DFT (LDA) gives orthorhombic In₂TeS [Pmn2₁] an E_f of -0.4 eV/atom.

DFT-PBEsol predicts that monoclinic Rb₂PdAsP [P2₁/m] ((001) biaxial strain, ε = -1.2%) (remark: doubtful) has a static dielectric constant ε0 of 12.

HSE06+D3(BJ) predicts that rhombohedral InGaS₂ [R3m] (uniaxial strain ∥ [0001]: -0.5%) (remark: without LO-TO splitting) has a top zone-centre optical mode of 350 cm-1.

evGW0@r2SCAN predicts that hexagonal In₃AlO₆ [P6̄m2] (uniaxial strain ∥ [112̄0]: +0.8%) has a calculated VBM–CBM gap of 2.9 eV.

MS1 predicts that hexagonal caesium auride [P6̄m2] has a cell volume per atom of 51 Å³ per atom. Measurements on CsAu (Pm-3m) find a volume of 38.71 Å³/atom (diffraction).

LMBJ gives tetragonal Hg₂ZnSe₂Te [I4̄m2] an electron effective mass of 0.07 m_e.

DFT-r2SCAN gives trigonal MgYAlGe₂ [P3m1] an a-axis lattice constant of 4.264 Å, a c lattice constant of 6.910 Å, a density ρ of 4.356 g/cm³ and a mean nearest-neighbour (NN) spacing of 2.677 Å.

SevenNet-l3i5 (machine-learned potential) predicts that tetragonal Ni₂CuZn₄ [I4/mmm] has a stiffness matrix element C44 of 64.37 GPa and a Voigt-Reuss-Hill Poisson ratio ν_VRH of 0.405.

DFT-PBEsol gives MgYPtGe2 [I-4m2] an E_f of -0.8 eV/atom.

MACE-MPA-0 (machine-learned potential) gives tetragonal SrMg₂H₆ [P4/mmm] (pressure: 8 GPa) a lowest zone-center optical phonon frequency (negative if imaginary) of 114.0 cm-1.

DFT-PBEsol predicts that monoclinic Li₂HgSiS₃Te [Cm] has a cell volume per atom of 22 Å³ per atom.

DFT-r2SCAN gives B2NP [P3m1] (+1.5% biaxial strain in the (11-20) plane) a cell volume per atom of 9 Å³ per atom.

DFT-PBEsol gives hexagonal MgTiAu₂Si₂ [P6̄m2] an electronic DOS in a window of about ±0.2 eV centered on the Fermi energy of 0.427 states/eV per atom, a spin polarization near the Fermi level of 15.61 %, a Voigt–Reuss–Hill shear modulus of 62.86 GPa, a Young's modulus E in the Hill approximation of 161.5 GPa, a stiffness matrix element C11 of 236.0 GPa and a stiffness matrix element C12 of 121.3 GPa.

PET-OMat-S (machine-learned potential) predicts that orthorhombic Ga₂AlAsSb₂ [Imm2] (remark: without LO-TO splitting) has a top zone-centre optical mode of 311 cm-1.

DFT-HSE06 predicts that tetragonal MgLa₂InN [P4/mmm] (remark: without LO-TO splitting) has a top zone-centre optical mode of 333 cm-1.

DFT (LDA) predicts that tetragonal Ga₄AsPSb₂ [I4̄] has an electron effective mass of 0.03 m_e.

DFT-PBEsol gives tetragonal Ga₅P₂Sb₃ [I4̄m2] a Voigt–Reuss–Hill shear modulus of 36.30 GPa, a Young's modulus E in the Hill approximation of 90.99 GPa, a stiffness matrix element C11 of 115.5 GPa, a stiffness matrix element C12 of 25.12 GPa, a stiffness matrix element C13 of 43.87 GPa and a stiffness matrix element C33 of 96.78 GPa.

HSE12s predicts that ZnLa3O [Pm-3m] has a Voigt–Reuss–Hill shear modulus of 36.69 GPa, a Young's modulus E in the Hill approximation of 92.48 GPa, a stiffness matrix element C11 of 120.6 GPa, a stiffness matrix element C12 of 36.10 GPa, a stiffness matrix element C44 of 33.40 GPa and a Voigt-Reuss-Hill Poisson ratio ν_VRH of 0.260.

PET-OMat-S (machine-learned potential) gives Ti2MnB6 [R-3m] a lowest zone-center optical phonon frequency (negative if imaginary) of 206.1 cm-1.

DFT (LDA) predicts that Al4GaN5 [Immm] (remark: doubtful: it includes the strain energy of another functional's geometry) has an E_f of -1.4 eV/atom.

MGGAC predicts that tetragonal Ti₂PdCu [P4/mmm] (with the lattice vectors of Sc₂PdCu) has an electronic DOS in a window of about ±0.2 eV centered on the Fermi energy of 1.039 states/eV per atom, a mean carrier speed at the Fermi energy of 2.848 10⁵ m/s, a spin polarization near the Fermi level of 25.15 % and a maximum spin magnetic moment on a single atom of 0.844 μ_B.

DFT-PBEsol predicts that scheelite-type YVO4 [I41/a] (+2% uniaxial strain along [001]) has a static dielectric constant ε0 of 17. In the lab, unstrained YVO4 (I41/amd) shows a static permittivity of 9.9 (polycrystal, microwave dielectric measurement).

PET-MAD-S 1.6 (machine-learned potential) predicts that tetragonal YScZnAg [P4mm] has a cell volume per atom of 21 Å³ per atom.

DFT-HSE06 gives cubic HfCo₃B [Pm3̄m] a calculated VBM–CBM gap of 0.0 eV.